When HfTi₂VSi₄ [Pmm2, No. 25] is calculated with r2SCAN, the average DOS within approximately ±0.2 eV of the Fermi level is 0.472 states/eV per atom. When CaCr₄S₈ [R-3m, No. 166] (spins ferromagnetic) is calculated with HSEsol, the calculated bandgap is 0.00 eV. When In2Ga2AlN5 [C2221] (-0.5% uniaxial strain along [010]) is calculated with PBE, the longest N bond length in the first coordination shell is 2.160 Å and the average lateral strain is 0.184 %. We ran HSE06@PBE on ordered Mg₀.₅Zn₀.₅O [P3m1, No. 156] (-0.8% uniaxial strain along [0001]) and found that its calculated Eg^dir is 3.483 eV. In the lab, Mg0.5Zn0.5O (alloy, P63mc) shows a band gap of 4.5 eV (film).